## Cs<sub>2</sub>AcNp<sub>2</sub>O<sub>7</sub> in P2<sub>1</sub>
r²SCAN+U results
volume per atom: 19.3 Å3/atom

## Th(AsO<sub>4</sub>)F in C2/m
r2SCAN meta-GGA results
volume per atom: 16.1 Å3/atom

## HgGa<sub>2</sub>SnCl<sub>8</sub> in R-3m
r²SCAN+rVV10 results
volume per atom: 28.3 Å3/atom

## Y2ZnB2 in Cmmm
r2SCAN meta-GGA results
volume per atom: 16.6 Å3/atom

## SrUZrS<sub>6</sub> in P-31c
r²SCAN+rVV10 results
volume per atom: 26.4 Å3/atom

## Rh<sub>2</sub>TaIn in P4/mmm
r2SCAN meta-GGA results
volume per atom: 16.1 Å3/atom

## Ti2MnRh3 in P4/mmm
r2SCAN meta-GGA results
volume per atom: 14.6 Å3/atom

## Ba<sub>8</sub>Ag<sub>2</sub>Si in Cm
r2SCAN meta-GGA results
volume per atom: 48.9 Å3/atom

## GeNbTe<sub>6</sub> in C2/m
r²SCAN+rVV10 results
volume per atom: 29.2 Å3/atom

## CmPtP in P-6m2
r2SCAN meta-GGA results
volume per atom: 19.8 Å3/atom

## Rb3CuO2 in P21/c
r2SCAN meta-GGA results
volume per atom: 23.6 Å3/atom
observed: volume = 23.79 Å³/atom (diffraction)

## Li<sub>3</sub>Ca<sub>2</sub>TaSe<sub>6</sub> in C2/m
r2SCAN meta-GGA results
volume per atom: 22.4 Å3/atom

## Mg<sub>4</sub>As<sub>2</sub>O in I4/mmm
r2SCAN meta-GGA results
volume per atom: 16.4 Å3/atom

## CeCl2F in C2/c
r²SCAN+U results
volume per atom: 23.5 Å3/atom

## TiTaZn<sub>4</sub> in F-43m
r2SCAN meta-GGA results
volume per atom: 14.6 Å3/atom

## Pa in Fm-3m
r2SCAN meta-GGA results
volume per atom: 25.1 Å3/atom
observed: Pa (I4/mmm): volume = 24.94 Å³/atom (diffraction)

## Sr<sub>3</sub>Ca<sub>2</sub>Cu in Immm
r2SCAN meta-GGA results
volume per atom: 44.3 Å3/atom

## MgCuSi in P4/nmm
r2SCAN meta-GGA results
volume per atom: 15.7 Å3/atom

## RhPtSb<sub>2</sub> in P-3m1
r2SCAN meta-GGA results
volume per atom: 19.9 Å3/atom

## Na<sub>2</sub>CeCuF<sub>8</sub> in P-1
r²SCAN+U results
volume per atom: 13.4 Å3/atom

## CsSrRuCl<sub>6</sub> in P312
r²SCAN+rVV10 results
volume per atom: 34.1 Å3/atom

## Mn2P in P4/nmm
r2SCAN meta-GGA results
volume per atom: 12.7 Å3/atom
observed: Mn2P (P-62m): volume = 12.26 Å³/atom (diffraction)

## Nb<sub>3</sub>CrMn<sub>2</sub> in P4/mmm
r2SCAN meta-GGA results
volume per atom: 14.4 Å3/atom

## NaHgPS<sub>4</sub> in I-4
r²SCAN+rVV10 results
volume per atom: 26.1 Å3/atom

## NaCa<sub>2</sub>PbCl<sub>8</sub> in P2/m
r²SCAN+rVV10 results
volume per atom: 27.4 Å3/atom

## CeAm<sub>2</sub>O<sub>6</sub> in P-3m1
r2SCAN meta-GGA results
volume per atom: 13.1 Å3/atom

## CaPtZn11 in C2/m
r2SCAN meta-GGA results
volume per atom: 15.5 Å3/atom

## CoRh<sub>2</sub> in P4/nmm
r2SCAN meta-GGA results
volume per atom: 12.9 Å3/atom

## Fr6BaF8 in Fm-3m
r2SCAN meta-GGA results
volume per atom: 30.8 Å3/atom

## U<sub>4</sub>Os<sub>7</sub>Ge<sub>6</sub> in Im-3m
r2SCAN meta-GGA results
volume per atom: 17.1 Å3/atom

## La<sub>5</sub>Zn<sub>4</sub>Ge in P4/mmm
r2SCAN meta-GGA results
volume per atom: 26.6 Å3/atom

## Ag<sub>4</sub>AuGa<sub>4</sub> in I4/mmm
r2SCAN meta-GGA results
volume per atom: 17.1 Å3/atom